First-principles data

Compound, Space group, Case, Functional, Remark, Result, measured
MoS2Se2Ti, P-6m2, -, MS2, -, average DOS within approximately ±0.4 eV of the Fermi level 0.349 states/eV per atom, -
CsO6Os2, I4_1/amd, -, DFT (PBEsol), "doubtful: the average over energy may be far from the value at the Fermi level itself, and can even change the other way", average DOS within approximately ±0.4 eV of the Fermi level 0.595 states/eV per atom, -
S4V5, I4/m, "Te atom occupying a S lattice site, substituted fraction x = 1/12", DFT (PBE), -, average DOS within approximately ±0.4 eV of the Fermi level 0.673 states/eV per atom, -
AsS12Se11Ta12, P31m, -, DFT-LDA, doubtful, average DOS within approximately ±0.4 eV of the Fermi level 0.666 states/eV per atom, -
Fe2Ni9Pt, P4/mmm, "Cu atom occupying a Ni lattice site (site 1 of 4), dopant: Cu, 5.56%", PW91, -, average DOS within approximately ±0.4 eV of the Fermi level 1.038 states/eV per atom; DOS spin polarization near EF -48.36 %; total spin moment ms of the cell 21.58 μB; largest local spin magnetic moment μ_spin 2.830 μB, -
D022 Al3V, -, "Ta atom occupying a vanadium lattice site, dopant: Ta, 20%", DFT-LDA, -, average DOS within approximately ±0.4 eV of the Fermi level 0.283 states/eV per atom, -
LiAgSnAs2, P-4m2, -, PBE+D3, -, average DOS within approximately ±0.4 eV of the Fermi level 0.152 states/eV per atom, -
In3La, Pm-3m, "Sb atom occupying an In lattice site, dopant: Sb, 8.33%", revPBE, -, average DOS within approximately ±0.4 eV of the Fermi level 0.520 states/eV per atom, -
HfSeTe, P3m1, "neutral Se-on-Te antisite, 27-atom cell", PBE+D3(BJ), -, average DOS within approximately ±0.4 eV of the Fermi level 0.202 states/eV per atom, -
NbSi4Ti, Amm2, "neutral Nb antisite on the Si site (site 4 of 4), 30-atom simulation cell", DFT (PBEsol), -, average DOS within approximately ±0.4 eV of the Fermi level 0.418 states/eV per atom, -
fluorite-type CoSi2, Fm-3m, "neutral Si-site vacancy, 24-atom simulation cell", DFT-LDA, -, average DOS within approximately ±0.4 eV of the Fermi level 0.432 states/eV per atom, -
C2SiW, P6_3mc, "neutral C-site vacancy (next to 1 Si and 3 W), 32-atom simulation cell", DFT (PBE), -, average DOS within approximately ±0.4 eV of the Fermi level 0.403 states/eV per atom, -
CNbSiW, Pmm2, "N atom occupying a C lattice site, dopant: N, 25%", DFT (PBEsol), -, average DOS within approximately ±0.4 eV of the Fermi level 0.415 states/eV per atom, -
W2B, I4/mcm, -, r²SCAN+SOC, -, average DOS within approximately ±0.4 eV of the Fermi level 0.489 states/eV per atom, -
ordered Ta0.25Nb0.75As0.25P0.75, Pmm2, -, DFT (PBEsol), -, average DOS within approximately ±0.4 eV of the Fermi level 0.238 states/eV per atom, -
HfN6Zr5, C2/m, "neutral N interstitial, 24-atom simulation cell", r²SCAN+D3(BJ), -, average DOS within approximately ±0.4 eV of the Fermi level 0.255 states/eV per atom, -
rock-salt EuS, -, "Sb atom occupying a S lattice site, dopant: Sb, 25%", DFT (PBE), -, average DOS within approximately ±0.4 eV of the Fermi level 1.037 states/eV per atom; DOS spin polarization near EF 96.37 %; total spin moment ms of the cell 27 μB; largest local spin magnetic moment μ_spin 6.543 μB, -
MoTaW12, P-1, -, DFT (PBE), -, average DOS within approximately ±0.4 eV of the Fermi level 0.435 states/eV per atom, -
Fe2AlB2, Cmmm, -, DFT (PBE), -, average DOS within approximately ±0.4 eV of the Fermi level 0.423 states/eV per atom; DOS spin polarization near EF -3.27 %; largest local spin magnetic moment μ_spin 1.352 μB, "ordered moment = 1.4 μB (orthorhombic AlFe2B2 type, for Fe, neutron powder diffraction)"
C3Si4Sn, Pm, -, optB86b-vdW, -, average DOS within approximately ±0.4 eV of the Fermi level 0.248 states/eV per atom, -
Al2BeNi3, Cmmm, "neutral Al antisite on the Ni site (12-fold site), 24-atom simulation cell", DFT (PBE), -, average DOS within approximately ±0.4 eV of the Fermi level 0.394 states/eV per atom, -
Hf3Si8TaTi4, Pm, -, LAK, -, average DOS within approximately ±0.4 eV of the Fermi level 0.353 states/eV per atom, -
AuGeLa, P6_3mc, -, rSCAN, -, average DOS within approximately ±0.4 eV of the Fermi level 0.242 states/eV per atom, -
Pd3Ni4, R-3m, "Li substituting for Pd (next to 3 Ni and 9 Pd), 8.33% Li", DFT (PBE), -, average DOS within approximately ±0.4 eV of the Fermi level 1.436 states/eV per atom; DOS spin polarization near EF -54.21 %; total spin moment ms of the cell 13.39 μB; largest local spin magnetic moment μ_spin 0.804 μB, -